First-principles data

HSE06 hybrid DFT predicts that Li2TlPO4 [I-42m, tetragonal] (-1% uniaxial strain along [100]) has a V/N of 12.6 Å³/atom.
r2SCAN meta-GGA predicts that AuSn [P-6m2, hexagonal] has a V/N of 24.2 Å³/atom. In experiments on AuSn (P63/mmc), the volume is 22.35 Å³/atom (diffraction).
PET-OMAD-S (machine-learned potential) predicts that CaMgTe2 [R-3m] has a V/N of 28.3 Å³/atom.
r2SCAN meta-GGA gives Cs3AuC4N4 [R3c, rhombohedral] a V/N of 25.4 Å³/atom.
DFT (PBEsol) predicts that Cu3Au-type Pd3Sn (+1.5% biaxial strain in the (111) plane) has a V/N of 16.0 Å³/atom. In experiments on unstrained Pd3Sn (Pm-3m), the volume is 15.71 Å³/atom (diffraction).
PBEsol+D3 gives AgIn2AsS2 [I-4m2, tetragonal] (at 1 GPa) a V/N of 24.7 Å³/atom.
DFT (PBEsol) predicts that Na2TlInBr4 [P2/m, monoclinic] (-3% uniaxial strain along [100]) has a V/N of 30.1 Å³/atom.
r2SCAN meta-GGA gives AuGeBi [P3m1] a V/N of 23.5 Å³/atom.
mBEEF predicts that NbAu2Ag [P4/mmm, tetragonal] has a V/N of 17.0 Å³/atom.
MACE-MPA-0 (machine-learned potential) predicts that Ga5P3As2 [Cm, monoclinic] (at 2 GPa) has a V/N of 21.4 Å³/atom.
r2SCAN meta-GGA gives HfTi2Cu3 [P-3m1, trigonal] a V/N of 15.2 Å³/atom.
r2SCAN+D3(BJ)-ATM+SOC predicts that Hf2ZrNbN4 [P-6m2, hexagonal] has a V/N of 11.4 Å³/atom.
r2SCAN meta-GGA gives InGa2AlO6 [R-3, rhombohedral] a V/N of 10.5 Å³/atom.
HISS predicts that TaNb5S6 [P-31m, trigonal] (+3% biaxial strain in the (0001) plane) has a V/N of 15.7 Å³/atom.
N12 predicts that Nb2TiAlC2 [P6_3mc, hexagonal] has a V/N of 12.9 Å³/atom.
PET-MAD-S 1.6 (machine-learned potential) gives SnGeSi3 [R3m, rhombohedral] a V/N of 23.4 Å³/atom.